Q: What does r2SCAN+rVV10 give for Co2PdNb4Te12 (C2/m)?
A: The barrier to sliding is 3.50 meV/Å² and the barrier to sliding, at the harder gap if there are two is 3.50 meV/Å².

Task: estimate the r2SCAN result for rhombohedral Nb3Fe8Pt (R3m, #160).
Answer: magnetic moment 1.4 μB/atom

Q: What does r2SCAN+rVV10 give for tetragonal holmium orthovanadate (I41/amd, #141)?
A: The electrons' distance to the next band at their edge is 0.71 eV, the holes' least distance to the next band, among the states near their edge is 0.06 eV, the hole mass in the lightest direction is 3.41 mₑ, the hole mass in the heaviest direction is 6.75 mₑ, the distance from the holes' edge to the other spin's is 0.00 eV and the holes' distance to the next band at their edge is 0.37 eV.

Q: What does r2SCAN give for monoclinic Ho2Ni2Si (C2/c, #15)?
A: The density is 9.12 g/cm³, the energy above competing phases is 12 meV/atom and the states at Fermi level is 0.57 per eV per atom.

Task: estimate the r2SCAN result for the (100) surface of orthorhombic Ca7Al3N2 (Cmmm, #65) (remark: on (100), with the saddle 0.02 eV below the gas).
Answer: barrier to splitting gaseous H2 in r2SCAN 0 eV

Q: What does r2SCAN+rVV10 give for the (110) surface of Cs (Im-3m)?
A: The surface energy is 0.1 J/m2.

Q: What does r2SCAN give for YSb3O9 (P21/m)?
A: The bulk modulus is 155 GPa.

Task: estimate the r2SCAN result for Ti3Ta2C4 (C2/m).
Answer: formation energy -0.9 eV/atom

Q: What does r2SCAN give for an oxygen interstitial (O(i)) in orthorhombic IrGe (Pnma, #62)?
A: The volume that one added O atom takes up is 10.6 Å³ and the change of the cell's net moment with one O atom added is 0.00 μB.

Task: estimate the r2SCAN result for tetragonal ThCo2Ge2 (I4/mmm, #139) (no spin).
Answer: volume 16 Å³/atom

Task: estimate the r2SCAN result for cubic Sc31WAg32 (Im-3m, #229).
Answer: formation energy -0.2 eV/atom

Q: What does r2SCAN give for triclinic In28Ga3O45(BO3) (P1, #1) (no spin)?
A: The volume is 13 Å³/atom.

Q: What does r2SCAN+rVV10 give for monoclinic AgAlP2Se6 (C2, #5)?
A: The magnetic moment is 0.0 μB/atom.

Q: What does HSE06 give for 2H delafossite copper(I) aluminate?
A: The calculated band gap is 3.5 eV.

Task: estimate the r2SCAN result for the (105) surface of Ti4GaSi7 (I-4m2).
Answer: surface energy 1.8 J/m2

Q: What does r2SCAN give for the (101) surface of tetragonal ZrGe2O6 (P42/mnm, #136)?
A: The ionization potential is 7.8 eV.

Task: estimate the band alignment (HSE06, as a correction to r2SCAN+rVV10) result for the (001) surface of ZnAs (Pbca) (remark: about 0.4 eV less on a face of like energy).
Answer: margin for making oxygen at pH 7 by HSE06 -0.44 eV and limiting margin for splitting neutral water by HSE06 at the most stable face -0.44 eV

Q: What does HSE06+D3 give for CdAsP (Pna21)?
A: The calculated least direct gap is 2.35 eV, the calculated band gap with spin-orbit coupling is 2.00 eV, the density is 4.94 g/cm³ and the energy above competing phases is 40 meV/atom.

Task: estimate the r2SCAN+U+rVV10 result for BiNi2SbO6 (P-1).
Answer: calculated band gap 2.5 eV

Q: What does r2SCAN give for AlB2-type thorium disilicide?
A: The bulk modulus is 114 GPa.

Q: What does r2SCAN+U give for the (01-12) surface of rhombohedral Y3VO6 (R-3, #148) (on: cation)?
A: The adsorption energy of CO on a metal or metalloid ion is -0.67 eV.

Q: What does HSE06 give for tetragonal Ag3MnF7 (P4/mbm, #127)?
A: The calculated least direct gap is 3.00 eV and the calculated band gap with spin-orbit coupling is 2.93 eV.

Task: estimate the HSE06 result for Ag2ZnGeTe4 (I-4).
Answer: calculated least direct gap 0.86 eV and calculated band gap with spin-orbit coupling 0.64 eV

Task: estimate the r2SCAN result for the (10-10) surface of BaSrCaIn6O12 (P-6).
Answer: surface energy 1.1 J/m2

In experiments on CuRhO2 (R-3m), the optical gap is 1.9 eV (roughly, at an unstated temperature, by diffuse reflectance, on a powder).
Task: estimate the DD-RSH-CAM with spin-orbit coupling result for 3R-CuRhO2.
Answer: calculated band gap 2.6 eV

Experiment gives Cu2Mn3O8 (C2/m) a volume of 10.04 Å³/atom (diffraction).
Q: What does r2SCAN+U give for monoclinic Cu2Mn3O8 (C2/m, #12)?
A: The volume is 10 Å³/atom.

Q: What does r2SCAN+U give for CeCrF6 (Fm-3m) (remark: the magnetic order is undecided)?
A: The magnetic moment is 0.0 μB/atom.

Task: estimate the r2SCAN result for GaTi6N3 (P21/m).
Answer: calculated band gap 0.0 eV

Task: estimate the r2SCANh result for triclinic Mg8Hg3BeS12 (P1, #1).
Answer: volume 22 Å³/atom

Q: What does r2SCAN give for a dilute Ni solute in monoclinic VB3 (C2/m, #12)?
A: The heat of solution of Ni is 1.02 eV, the heat of solution of Ni at saturation is 1.54 eV and the change of volume by one atom of Ni is -0.2 Å³.

Q: What does r2SCAN give for MnAl3 (P-3m1) (remark: the magnetic order is undecided)?
A: The largest atomic moment is 2.92 μB, the magnetisation is 0.06 T, the size of the spin polarisation at Fermi level is 3 % and the lead of parallel spins over the best other order is -19 meV per magnetic atom.

Task: estimate the RPBE result for the (111) surface of orthorhombic TiTaSi (Fmmm, #69) (remark: on (111), O next to Ti, H to Ta and Ti).
Answer: barrier to splitting adsorbed H2O in RPBE 0.31 eV, transition-state energy for splitting H2O in RPBE -0.435 eV and energy of H2O's fragments side by side in RPBE -1.98 eV